Simulation summary

With GGA-PBEsol, we obtain for ClCu2I in R-3m, #166 a mean Fermi velocity of 3.275 10⁵ m/s. With PET-OMAD-S (machine-learned potential), we obtain for Br2Ca6ClP3 in P31m, #157 an elastic constant C11 of 61.91 GPa, an elastic constant C12 of 20.76 GPa, an elastic constant C13 of 22.86 GPa, an elastic constant C33 of 72.14 GPa and an elastic constant C44 of -0.60 GPa. Calculations on GaO3Sc in P3m1, #156 (on the lattice of AlScO3) with HSE06 yield a calculated smallest direct gap of 3.707 eV. Calculations on stannite Cu2ZnGeSe4 in I-42m (+2% biaxial strain in the (001) plane) with GGA-PBEsol yield a lattice constant a of 5.673 Å, a lattice constant c of 10.82 Å, a density of 5.543 g/cm³, a mean distance to the nearest neighbour of 2.400 Å, a shortest distance from Ge to its first shell of neighbours of 2.433 Å and a longest distance from Ge to its first shell of neighbours of 2.433 Å. Experiment gives unstrained Cu2ZnGeSe4 (I-42m) a = 5.606 Å (reported as stannite, Cu/Zn disorder likely, X-ray diffraction). Experiment gives unstrained Cu2ZnGeSe4 (stannite, I-42m) a density of 5.52 g/cm³ (X-ray). Calculations on SrPbRu2O6 in Pmn21 with GGA-PBE yield an energy of formation of -1.36 eV per atom. Calculations on KNbO3 in C2/m, #12 with PET-OMat-S+D3(BJ) (machine-learned potential) yield a volume of 16.1 Å³ per atom. Experiment gives KNbO3 (P4mm) a volume of 12.98 Å³/atom (diffraction). With PET-OMat-S (machine-learned potential), we obtain for IrPt3Si4 in Pm, #6 (remark: without LO-TO splitting) a top optical phonon of 423 cm⁻¹. Calculations on Na3PSe3 in P2_13, #198 with PET-OMAD-S (machine-learned potential) yield a lowest optical phonon at the zone centre (negative if imaginary) of 50.51 cm⁻¹. Calculations on Al10NbTi in P312, #149 with PET-OMat-S (machine-learned potential) yield an elastic constant C44 of 79.25 GPa. Calculations on YSc2N3 in Immm with GGA-PBEsol yield a shear modulus (Hill average) of 144.9 GPa and a Young's modulus (Hill average) of 348.0 GPa. Calculations on In3Ga4P7 in R3m (-4.5% biaxial strain in the (0001) plane) with GGA-PBEsol yield a strain normal to the (0001) plane of 2.470 %. Calculations on O6Pb2SbSc in P4/mmm, #123 (+3.6% biaxial strain in the (100) plane) with HSE06 yield a calculated band gap of 3.17 eV. Calculations on CoGeNiSi in Pmm2, #25 (-2.25% uniaxial strain along [100]) with GGA-PBEsol yield a net moment of 0.10 μB per atom. Calculations on B5GaN4Sb2 in Amm2, #38 with PBE+D3(BJ) yield a density of states within about 0.4 eV of the Fermi level of 0.308 states/eV per atom. With GGA-PBEsol, we obtain for CdZn3S4 in Amm2 an energy of formation of -0.70 eV per atom. With rev-vdW-DF2, we obtain for MnPS3 in C2/m, #12 (-0.75% uniaxial strain along [010]) a largest spin moment on one atom of 4.151 μB, an energy relative to the unstrained cell of 0.358 meV/atom and a uniaxial stress, positive in tension of -0.678 GPa. Experimentally, unstrained MnPS3 (C2/m) has an ordered moment of 4.43 μB (for Mn, by neutron diffraction). With GGA-PBE, we obtain for Ge6Si5Sn in Pm, #6 (remark: doubtful: the gap is so narrow that the bands may be inverted) a hole mass (harmonic mean over directions) of 0.101 m_e. With rVV10, we obtain for Ge4SeSnTe4 in R3m, #160 (+2.4% biaxial strain in the (0001) plane) a calculated band gap of 0.72 eV. With PBE+D3(BJ), we obtain for PtS2Se2V in C2/m, #12 an energy of formation of -0.52 eV per atom. With GGA-PBEsol, we obtain for a two-dimensional (2D) nanosheet of HfSiTe (remark: doubtful) a density of states within about 0.2 eV of the Fermi level of 0.315 states/eV per atom. With LDA, we obtain for Pt2Si in P6_3/mmc, #194 (at 6 GPa) a density of states within about 0.2 eV of the Fermi level of 0.389 states/eV per atom. Calculations on cubic NiO (+1.6% biaxial strain in the (110) plane) with GGA-PBE (remark: not the ground state) yield a volume of 9.5 Å³ per atom. Experiment gives unstrained NiO (Fm-3m) a volume of 9.11 Å³/atom (diffraction). Calculations on FePt2Ni5 in P4/mmm (-0.75% biaxial strain in the (001) plane) with GGA-PBEsol yield a net moment of 0.83 μB per atom. Calculations on Au3Cu4 in Imm2, #44 (+2% biaxial strain in the (001) plane, other dimensions held) with GGA-PBEsol (remark: doubtful) yield a mean in-plane stress, positive in tension of 6.430 GPa.